Simulation summary

Q: What does WC give for the sodium iron oxide Na₄FeO₃ (Cc) (spins ferromagnetic)?
A: The largest spin moment on one atom is 3.034 μB.

Task: estimate the GGA-PBE result for a sheet of As2Te3 (-1.5% uniaxial strain along a shortest lattice vector).
Answer: electron affinity 3.81 eV

Q: What does non-SCC DFTB (tight binding) give for low cristobalite (SiO₂) (+1% uniaxial strain along [110])?
A: The volume is 13.7 Å³/atom.
Experimentally, unstrained SiO2 (P41212) has a volume of 14.27 Å³/atom (diffraction).

Task: estimate the GGA-PBE result for the cadmium zinc oxide CdZn₅O₆ (P3m1) (-1% biaxial strain in the (0001) plane).
Answer: energy relative to the unstrained cell 1.509 meV/atom and mean in-plane stress, positive in tension -1.878 GPa

Q: What does GW (G0W0@PBE) give for 3R-WS₂ (R3m) (at 0.5 GPa)?
A: The calculated band gap is 1.38 eV.
In experiments on WS2 (3R, R3m) at ambient pressure, the optical gap is 2.07 eV.

Q: What does GGA-PBEsol give for the tantalum niobium tungsten oxide Ta₂NbWO₈ (P-1)?
A: The volume is 11.5 Å³/atom.

Task: estimate the r²SCAN result for the magnesium nickel iron oxide MgNiFe₄O₈ (R3m) (-2.4% biaxial strain in the (0001) plane, other dimensions held) (remark: not the ground state; doubtful).
Answer: energy relative to the unstrained cell 18.33 meV/atom

Q: What does PBE+U give for the europium rhodium lead germanide Eu₃Rh₉Pb₃Ge₂ (P-62m)?
A: The magnetic moment is 1.22 μB/atom.

Task: estimate the CHGNet 0.3.0 (machine-learned potential) result for a sheet of ZrTe2 (+1% uniaxial strain along a shortest lattice vector).
Answer: lowest optical phonon at the zone centre (negative if imaginary) 68.31 cm⁻¹

Q: What does GGA-PBEsol give for ZrNbSi2 (Pmmm) (at 7.5 GPa)?
A: The volume is 15.7 Å³/atom.

Q: What does GGA-PBEsol give for Ga₂NSb (P3m1)?
A: The volume is 18.7 Å³/atom.

Task: estimate the HSE06 result for the indium aluminum nitride InAl₃N₄ (P3m1) (at 8 GPa).
Answer: calculated smallest direct gap 2.658 eV

Q: What does GGA-PBE give for intermetallic RuCoCu₂ (Fm-3m)?
A: The density of states within about 0.2 eV of the Fermi level is 1.061 states/eV per atom, the mean Fermi velocity is 2.530 10⁵ m/s, the spin polarisation near the Fermi level is -42.56 %, the largest spin moment on one atom is 1.773 μB, the Drude plasma energy (mean over directions) is 4.326 eV and the resistivity times mean free path, ρλ (mean over directions) is 8.893 10⁻¹⁶ Ω m².

Q: What does GGA-PBEsol give for Cd₂SbNbAs₄ (Pmm2)?
A: The formation energy is 0.11 eV/atom.

Q: What does GGA-PBE give for intermetallic NbAl₅ (P6₃22)?
A: The density is 3.850 g/cm³, the mean distance to the nearest neighbour is 2.810 Å, the lattice constant a is 5.007 Å, the lattice constant c is 9.050 Å and the mean distance from the Nb site to its 12 nearest neighbours is 2.849 Å.

Q: What does Stillinger-Weber (force field) give for the cadmium zinc telluride CdZnTe₂ (P3m1)?
A: The elastic constant C44 is 16.62 GPa, the Poisson's ratio (Hill average) is 0.315, the longitudinal speed of sound in a polycrystal is 3.614 km/s, the transverse speed of sound in a polycrystal is 1.877 km/s and the elastic Debye temperature is 199.0 K.

Task: estimate the RPBE result for ferroelectric LiNbO3 (R3c) (-1.5% biaxial strain in the (0001) plane).
Answer: hole mass (harmonic mean over directions) 2.012 m_e, energy relative to the unstrained cell 3.527 meV/atom and mean in-plane stress, positive in tension -3.038 GPa

Task: estimate the GGA-PBEsol result for HfZr3CN3 (P3m1).
Answer: volume 11.9 Å³/atom

Task: estimate the rev-vdW-DF2 result for the lead tungsten selenide PbWSe₄ (P2/m).
Answer: mean distance from the Pb site to its 6 nearest neighbours 2.964 Å

Task: estimate the B3LYP result for CaCl2 (P42/mnm) (at 3 GPa).
Answer: calculated smallest direct gap 7.232 eV
When CaCl2 (Pnnm) at ambient pressure is measured, the band gap is 10.5 eV (single crystal, XPS and quantum yield).

Task: estimate the GGA-PBEsol result for GeTiO3 (Pm-3m).
Answer: volume 11.3 Å³/atom

Task: estimate the r2SCAN+rVV10 result for CdZnSnO4 (Pmc21) (remark: doubtful: it includes the strain energy of another functional's geometry).
Answer: formation energy -1.66 eV/atom

Q: What does HSE06@PBE give for CdSiO3 (C2/m) (-3% biaxial strain in the (100) plane)?
A: The calculated band gap is 3.80 eV.
In experiments on unstrained CdSiO3 (P21/c), the band gap is 5.1 eV (powder, 10 K, synchrotron UV-VUV luminescence excitation edge).

Q: What does LDA give for the barium bismuth antimonide Ba₄BiSb (I4mm) (-0.8% biaxial strain in the (001) plane)?
A: The calculated band gap is 0.00 eV.

Task: estimate the GGA-PBEsol result for stannite Cu₂ZnSnSe₄.
Answer: lattice constant a 5.666 Å, lattice constant c 11.32 Å, density 5.730 g/cm³, mean distance to the nearest neighbour 2.420 Å, shortest distance from Zn to its first shell of neighbours 2.461 Å and longest distance from Zn to its first shell of neighbours 2.461 Å
When Cu2ZnSnSe4 (I-42m) is measured, a = 5.688, c = 11.341 Å (stannite, 300 K) and the density is 5.67 g/cm³ (stannite, 298 K).

Task: estimate the PBE+D3(BJ) result for a sheet of LiInCl4.
Answer: lowest optical phonon at the zone centre (negative if imaginary) 88.72 cm⁻¹

Q: What does GGA-PBEsol give for Ga₄SbAs₃ (P-43m) (on the lattice of In4SbAs3)?
A: The longitudinal speed of sound in a polycrystal is 3.621 km/s, the transverse speed of sound in a polycrystal is 2.477 km/s and the elastic Debye temperature is 259.8 K.

Q: What does GGA-PBEsol give for Bi₄Se₃Te₃ (Pm)?
A: The volume is 30.7 Å³/atom.

Task: estimate the GGA-PBEsol result for the zirconium titanium oxide ZrTiO₄ (C2/m) (+1.5% biaxial strain in the (010) plane).
Answer: longest distance from O to its first shell of neighbours 2.226 Å and strain normal to the (010) plane -1.158 %

Q: What does GFN1-xTB (tight binding) give for zinc-blende GaN (F-43m) (-0.75% biaxial strain in the (001) plane)?
A: The volume is 12.8 Å³/atom.
Experiment gives unstrained GaN (P63mc) a volume of 11.52 Å³/atom (diffraction).

Task: estimate the r²SCAN result for SiGe (P2₁/m) (+1% biaxial strain in the (001) plane).
Answer: calculated band gap 0.70 eV
As measured, Si0.5Ge0.5 (alloy, amorphous) has an optical gap of 1.43 eV (film, hydrogenated a-Si,Ge:H, about 50 at.% Ge, magnetron sputtered, Tauc plot).

Q: What does GW (G0W0@PBE) give for 2H-SiC (-0.75% biaxial strain in the (0001) plane)?
A: The calculated smallest direct gap is 5.067 eV.
In experiments on unstrained SiC (cubic, F-43m), the smallest direct gap is 6.0 eV (300 K).